Simulation summary

Ti2Fe4SnC in P4/mmm was studied in GGA-PBEsol, where its length of lattice vector a equals 3.975 Å, its unit-cell parameter c equals 5.796 Å, its crystallographic density Dx equals 8.157 g cm⁻³ and its mean nearest-neighbour distance equals 2.418 Å.

NaBiTi2O6 in R3 was studied in r2SCAN0, where its theoretical VBM–CBM gap equals 5.1 eV. When NaBiTi2O6 (alloy, R3c) is measured, the band gap is 3.26 eV (diffuse reflectance).

Hf3SiO8 in Cmmm was studied in GGA-PBEsol, where its static εr equals 34.

tetragonal Fe₂Co₃Ni₃ in P4mm, no. 99 was studied in PET-OMat-S (machine-learned potential) (remark: without LO-TO splitting), where its top zone-centre optical mode equals 278 1/cm.

cubic lanthanum monoselenide in Fm3̄m, no. 225 (in the LaTe lattice) was studied in SevenNet-l3i5 (machine-learned potential) (remark: without LO-TO splitting), where its top zone-centre optical mode equals 86 1/cm.

Within GGA-PBEsol, orthorhombic ordered InP₀.₇₅As₀.₂₅ in Amm2, no. 38 ([001] axis strained uniaxially by +2%) is found to have a theoretical VBM–CBM gap of 0.2 eV.

Within r²SCAN, YMn2Ge2C in P4/mmm (spins alternating (110) planes) is found to have a N(E) within ~0.4 eV of EF of 0.450 states/eV per atom and a largest on-site spin moment of 2.588 μ_B.

Within GGA-PBEsol, rhombohedral TiCr₃O₆ in R3, no. 146 (remark: doubtful: it includes the strain energy of another functional's geometry) is found to have a formation enthalpy of -2.2 eV/atom.

Within MACE-MPA-0 (machine-learned potential), rhombohedral thallium bismuth selenide in R3̄m, no. 166 is found to have a cell volume per atom of 31 Å3/atom.

B11 TiAg in P4/nmm was studied in PET-OMAD-S (machine-learned potential), where its min. optical phonon freq. at Γ (imag. as negative) equals 141.6 1/cm.

Within GGA-PBEsol, tetragonal yttrium nickel borocarbide in I4/mmm, no. 139 is found to have a N(E) within ~0.2 eV of EF of 0.462 states/eV per atom.

hexagonal V₂WC₃ in P6̄2c, no. 190 was studied in PET-OMAD-S (machine-learned potential) (remark: without LO-TO splitting), where its top zone-centre optical mode equals 772 1/cm.

trigonal Hg₃Zn₃S₅Se in P3m1, no. 156 (-2% isotropic strain within the (0001) plane) was studied in WC, where its theoretical VBM–CBM gap equals 0.0 eV.

Within PET-OMat-S (machine-learned potential), LuAg2 in I4/mmm is found to have a cell volume per atom of 20 Å3/atom.

monoclinic ordered W₀.₅Mo₀.₅S₁.₅Te₀.₅ in P2₁/m, no. 11 was studied in r²SCAN (remark: doubtful: it includes the strain energy of another functional's geometry), where its formation enthalpy equals -0.7 eV/atom.

YAlO3 in R-3c was studied in r²SCAN, where its min. optical phonon freq. at Γ (imag. as negative) equals 31.98 1/cm, its mean high-frequency relative permittivity equals 3.947, its direction-averaged n(0) equals 1.987 and its ne − no equals -0.046. Experimentally, YAlO3 (Pnma) has a refractive index of 1.97 (mean index) and a size of the birefringence of 0.017 (single crystal, at 589 nm). Experimentally, YAlO3 (orthorhombic distorted perovskite (Pbnm), Pnma) has an electronic permittivity of 3.677 (single crystal, along a, 300 K, spectroscopic ellipsometry).

hexagonal Zr₂WC in P6₃/mmc, no. 194 was studied in GGA-PBEsol, where its cell volume per atom equals 16 Å3/atom.

Within DFT-LDA, cubic ordered SrHf₀.₅Ti₀.₅O₃ in Fm3̄m, no. 225 (remark: doubtful: it includes the strain energy of another functional's geometry) is found to have a formation enthalpy of -3.6 eV/atom.

rhombohedral copper gallium oxide in R3m, no. 160 ([112̄0] axis strained uniaxially by +1.5%) was studied in MACE-MPA-0 (machine-learned potential), where its strain energy Es equals 0.828 meV/atom and its uniaxial stress σ (positive in tension) equals 1.435 GPa.

zinc-blende Si₀.₅Ge₀.₅ was studied in PET-MAD-S 1.6 (machine-learned potential), where its cell volume per atom equals 21 Å3/atom.

tetragonal Ca₂ZnO₂Cl₂ in I4/mmm, no. 139 (P = 10 GPa) was studied in r²SCAN, where its hole eff. mass (directional harmonic avg.) equals 0.696 m0.

trigonal CaMg₂Bi₂ in P3̄m1, no. 164 (+1% axial strain along [11̄00] at fixed cross-section) was studied in r2SCAN0, where its theoretical smallest direct gap equals 2.007 eV.

Within PBE+U, orthorhombic CuMnSbO₄ in Pnma, no. 62 is found to have a cell volume per atom of 14 Å3/atom.

orthorhombic ordered SrZr₀.₅Ti₀.₅O₃ in Amm2, no. 38 was studied in DFT-LDA (remark: doubtful), where its hole eff. mass (directional harmonic avg.) equals 1.357 m0.

Within MACE-MPA-0 (machine-learned potential), SnSi3Ge4 in Amm2 (-2.4% biaxial strain in the (010) plane) is found to have a strain energy Es of 10.75 meV/atom and a direction-averaged in-plane stress σip (positive for tension) of -3.139 GPa.

MgCd3 in P-6m2 was studied in GGA-PBE, where its K0 equals 42 GPa. Experiment gives MgCd3 (P63/mmc) a bulk modulus of 40.1 GPa (Voigt average from measured stiffnesses).

trigonal Mg₂Hg₄S₅Se in P3m1, no. 156 was studied in MS2 (remark: doubtful: it includes the strain energy of another functional's geometry), where its formation enthalpy equals -0.6 eV/atom.

trigonal RuZrMo₄N₆ in P3m1, no. 156 ([11̄00] axis strained uniaxially by -1%) was studied in GGA-PBE, where its unit-cell parameter c equals 17.08 Å, its crystallographic density Dx equals 8.830 g cm⁻³, its mean nearest-neighbour distance equals 2.152 Å, its shortest Ru–X distance (X in the first shell) equals 2.080 Å, its longest Ru–neighbour distance in the first coordination sphere equals 2.251 Å and its average strain perpendicular to the loading direction equals 0.270 %.

Within PW91, gallium arsenide is found to have a cell volume per atom of 24 Å3/atom. Experiment gives it a volume of 22.59 Å³/atom (diffraction).

hexagonal CsInO₂ in P6₃/mmc, no. 194 was studied in GGA-PBE, where its me* equals 0.30 m0.

tetragonal Co₂Pd in I4/mcm, no. 140 (in the Co₂Cu lattice) was studied in DFT-LDA, where its total magnetic moment per atom equals 1.2 μB per atom.

Within MACE-MPA-0 (machine-learned potential), tetragonal FeGa₂ in P4/mmm, no. 123 (remark: without LO-TO splitting) is found to have a top zone-centre optical mode of 199 1/cm.